Sr3Ni2H9 (P-3m1); r2SCAN; volume 10.8 Å³ per atom
Zn2Sn2SbP3 (C2); HSE06; volume 24.7 Å³ per atom
Rb2SnO2 (P212121); r2SCAN; volume 24.4 Å³ per atom [measured: volume = 24.10 Å³/atom (diffraction)]
Co3GaSn5 (C2/m); r2SCAN; volume 20.6 Å³ per atom
MnP-type IrSi (Pnma); r2SCAN; volume 14.1 Å³ per atom [measured: volume = 13.99 Å³/atom (diffraction)]
Ag3ZrTe4 (P-43m); r2SCAN+rVV10; volume 31.7 Å³ per atom
SrZn(CO3)2 (R-3); r2SCAN; volume 11.6 Å³ per atom
Ba2CrO4 (P2_1/c); r2SCAN; volume 17.0 Å³ per atom [measured: Ba2CrO4 (Pna21): volume = 16.76 Å³/atom (diffraction)]
CuZnCr4Se8 (F-43m); r2SCAN; volume 20.4 Å³ per atom
wurtzite manganese(II) oxide; r2SCAN+U; volume 13.3 Å³ per atom [measured: volume = 13.26 Å³/atom (diffraction)]
Y13Co2 (P-1); r2SCAN; volume 30.6 Å³ per atom
As2TeSe2 (Pmn2_1); r2SCAN; volume 32.4 Å³ per atom
Ca2BeN2 (C2/m); r2SCAN; volume 14.4 Å³ per atom
Ca6FeRh3O12 (R32); r2SCAN+U; volume 11.9 Å³ per atom
NaGeTaO5 (C2/c); r2SCAN; volume 12.8 Å³ per atom [measured: volume = 12.88 Å³/atom (295 K, diffraction)]
Li2AuBi (F-43m); r2SCAN+rVV10; volume 18.9 Å³ per atom [measured: volume = 18.38 Å³/atom (diffraction)]
CsCl-type quicklime; r2SCAN; volume 12.2 Å³ per atom [measured: CaO (Fm-3m): volume = 13.97 Å³/atom (293 K, diffraction)]
Sc3Ni2Zn3 (P-62m); r2SCAN; volume 16.5 Å³ per atom
lithium zinc germanate (Li2ZnGeO4) (Pc); r2SCAN; volume 10.8 Å³ per atom
Hf2TiO6 (Pbcn); r2SCAN; volume 11.4 Å³ per atom
C15 ScIr2 (Fd-3m); r2SCAN; volume 16.6 Å³ per atom [measured: volume = 16.53 Å³/atom (diffraction)]
WTc2Si (Fm-3m); r2SCAN; volume 14.0 Å³ per atom
Ti2NbSi (P4_2/n); r2SCAN; volume 16.6 Å³ per atom
niobium monosulfide (NbS) (P-6m2); r2SCAN; volume 15.6 Å³ per atom [measured: volume = 15.55 Å³/atom (diffraction)]